The Se<sub>I</sub> defect (2-fold site) in Cd<sub>3</sub>SbClI<sub>2</sub> [Pm] (1 out of 8) was studied in HSE06, where its theoretical maximum bandgap in the neighbourhood of the Fermi energy equals 1.024 eV and its theoretical HOMO-LUMO energy gap ΔE<sub>HL</sub> equals 0.000 eV.
Within DD-RSH-CAM, double perovskite Sr<sub>2</sub>LuNbO<sub>6</sub> is found to have a theoretical maximum bandgap in the neighbourhood of the Fermi energy of 6.227 eV and a theoretical HOMO-LUMO energy gap ΔE<sub>HL</sub> of 6.227 eV.
Within HSE06, the S<sub>O</sub> defect (site 3 of 4) in titanium vanadium oxide (TiVO<sub>4</sub>) [P-1] (1 out of 24) (remark: doubtful) is found to have a theoretical maximum bandgap in the neighbourhood of the Fermi energy of 2.427 eV.
Within LDA, TiSn<sub>3</sub>S<sub>6</sub>Se<sub>2</sub> [P-3m1] is found to have a theoretical maximum bandgap in the neighbourhood of the Fermi energy of 0.247 eV and a theoretical HOMO-LUMO energy gap ΔE<sub>HL</sub> of 0.247 eV.
HfGe2Si3N8 [C2/m] was studied in r2SCAN, where its theoretical maximum bandgap in the neighbourhood of the Fermi energy equals 1.744 eV and its theoretical HOMO-LUMO energy gap ΔE<sub>HL</sub> equals 1.744 eV.
The Va<sub>In</sub> (q = 0) defect (site 3 of 4) in In<sub>4</sub>Al<sub>2</sub>P<sub>5</sub>Sb [P1] (cell size N<sub>atoms</sub> = 48) was studied in HSE06, where its theoretical maximum bandgap in the neighbourhood of the Fermi energy equals 1.293 eV and its theoretical HOMO-LUMO energy gap ΔE<sub>HL</sub> equals 0.000 eV.
Within HSE06, Zn<sub>11</sub>CdS<sub>2</sub>Se<sub>10</sub> [P1] (small pair separation) is found to have a theoretical maximum bandgap in the neighbourhood of the Fermi energy of 2.357 eV and a theoretical HOMO-LUMO energy gap ΔE<sub>HL</sub> of 2.357 eV.
beta-zinc molybdenum oxide was studied in r2SCAN+rVV10, where its theoretical maximum bandgap in the neighbourhood of the Fermi energy equals 2.494 eV and its theoretical HOMO-LUMO energy gap ΔE<sub>HL</sub> equals 2.494 eV. As measured, it has an optical gap of 3.17 eV (at an unstated temperature, by optical absorption, on a powder of microcrystals).
The Re<sub>Mg</sub> defect (4-fold site) in Mg<sub>3</sub>BN<sub>3</sub> (magnesium boronitride) [P4/mmm] (1 out of 24) was studied in LDA (remark: doubtful: the moment doesn't fit the electron count, so bands are partly filled on this k-mesh), where its theoretical maximum bandgap in the neighbourhood of the Fermi energy equals 0.391 eV and its theoretical HOMO-LUMO energy gap ΔE<sub>HL</sub> equals 0.000 eV.
Within HSE06+D3(BJ), Zr3PTe14 [Cm] (middle pair) is found to have a theoretical maximum bandgap in the neighbourhood of the Fermi energy of 0.204 eV and a theoretical HOMO-LUMO energy gap ΔE<sub>HL</sub> of 0.000 eV.
Within r2SCAN+D3(BJ), InGa6Sb7 [P1] is found to have a theoretical maximum bandgap in the neighbourhood of the Fermi energy of 0.389 eV and a theoretical HOMO-LUMO energy gap ΔE<sub>HL</sub> of 0.389 eV.
The Al<sub>Ge</sub> defect in ordered Sn<sub>0.5</sub>Ge<sub>0.125</sub>Si<sub>0.375</sub> [Amm2] (1 out of 4) was studied in HSE06, where its theoretical maximum bandgap in the neighbourhood of the Fermi energy equals 0.432 eV and its theoretical HOMO-LUMO energy gap ΔE<sub>HL</sub> equals 0.000 eV.